Li3Ca4Mg5 (P-6m2) | r²SCAN | ΔE_f: -0.09 eV/atom
K2IrBr2F4 (C2/m) | r²SCAN (remark: the magnetic order is undecided) | net spin moment: 0.11 Bohr magnetons per atom
Sc2OCl (#164) | r2SCAN+rVV10 | net spin moment: 0.07 Bohr magnetons per atom
L21 ScPd2In | r²SCAN | modulus of elasticity in shear: 44 GPa | Young's modulus: 119 GPa
Ba2NiNbO6 (#166) | r2SCAN+U | volumetric mass density: 6.23 g/cm3 | E_hull (compound itself excluded from the hull): 27 meV atom⁻¹
Li3H(NH2)2 (#5) | HSE | calculated band gap: 5.64 eV
K3Fe2Ge2S8 (#2) | r²SCAN | volumetric mass density: 2.74 g/cm3 | E_hull (compound itself excluded from the hull): 49 meV atom⁻¹ | E_coh: 3.74 eV/atom | electronic density of states at the Fermi level N(E_F): 0.65 per eV per atom
Ce2Lu2O7 (#115) | r²SCAN | net spin moment: 0.00 Bohr magnetons per atom
BaCaSn (#62) | r2SCAN+rVV10 | compression modulus: 31 GPa
Cr3VS6 (Imm2) | r²SCAN | site magnetic moment (max.): 2.80 μB | net magnetization: 0.68 T | energy change from FM to the most stable non-FM ordering: 13 meV per magnetic atom; vs experiment: V0.25Cr0.75S1.5 (alloy, R-3): saturation moment per atom 0.092 μB (5 K, SQUID)
KCuHfS3 (Cmcm) | r²SCAN | relative mass loss Δm/m_0 for the first S removal step: 5.7 %
NaMnAsO4 (Imma) | r2SCAN+U | net spin moment: 0.00 Bohr magnetons per atom
LaBiO2Te (#62) | r²SCAN | ΔE_f: -2.13 eV/atom
YFe2AsN (#63) | a learned potential, on a structure that the potential relaxed and DFT didn't | equilibrium volume V_0 from ML force field relaxation only (no DFT relaxation): 13.40 Å³/atom | formation energy from a machine-learning potential on its own relaxed structure without DFT relaxation: -0.787 eV/atom | MLP-predicted formation energy with respect to competing phases for a structure relaxed by the MLP only, without DFT: 73 meV atom⁻¹
U2AsS (#166) | r²SCAN (remark: the crystal is unstable) | energy release (−ΔE) for reaction with water ice: 3.26 eV per molecule
CoAlBO4 (#82) | the learned potential PET-OMATPES, at its own relaxed structure and not DFT's | MLIP-relaxed volume: 10.14 Å³/atom | formation energy ΔE_f with structures relaxed and evaluated by a machine-learned interatomic potential: -2.406 eV/atom | machine-learned force field energy above the hull of competing phases at MLFF-optimised geometries: 57 meV atom⁻¹
cobalt antimony sulfide (#198) | r²SCAN | volumetric mass density: 7.12 g/cm3 | E_hull (compound itself excluded from the hull): 21 meV atom⁻¹ | E_coh: 3.76 eV/atom; vs experiment: density 7.08 g/cm³ (ullmannite type, high-pressure modification, 298 K, X-ray density)
Cs3Co2O5 (#12) | r2SCAN+U | volumetric mass density: 4.88 g/cm3 | E_hull (compound itself excluded from the hull): 37 meV atom⁻¹
Ga4SiAs2S (I-42m) | HSE06+D3 | net spin moment: 0.00 Bohr magnetons per atom
chromium niobate (#65) | r2SCAN+U | ΔE_f: -2.73 eV/atom
NiIr (I41/amd) | GGA-PBE | ΔE_f: -0.04 eV/atom
NaLi2Zn3P3 (#160) | r²SCAN | ΔE_f: -0.54 eV/atom
Cs3Sb7 (#160) | HSEsol | calculated minimum direct energy gap: 1.85 eV | volumetric mass density: 4.49 g/cm3
Mg2ZnP2 (#156) | r2SCAN+rVV10 | mean atomic volume: 18.1 Å³/atom
MgCu2-type CeNi2 | GGA-PBEsol | base-10 logarithm of the Kondo temperature in K: 3.7 | P(4f⁰) for Ce (Kondo model): 41 % | average 4f hybridisation strength Δ in the 3 eV window just below E_F: 253 meV
CrB-type YGe (#63) | r²SCAN | calculated band gap: 0.00 eV; vs experiment: band gap 0 eV (metallic, no gap)
Y4Th3O12 (#1) | r²SCAN | volumetric mass density: 7.17 g/cm3 | E_coh: 7.55 eV/atom
HfClF3 (#107) | r²SCAN | volumetric mass density: 4.71 g/cm3
rock-salt yttrium monocarbide | r²SCAN | net spin moment: 0.00 Bohr magnetons per atom
Cr2TaO6 (C2/m) | r2SCAN+U+rVV10 | volumetric mass density: 6.81 g/cm3 | E_hull (compound itself excluded from the hull): 14 meV atom⁻¹
uranium monoxide (#166), ISPIN = 1 | r²SCAN | ΔE_f: -2.24 eV/atom
HgAl2Te4 (I-4) | rev-vdW-DF2 | ΔE_f: -0.36 eV/atom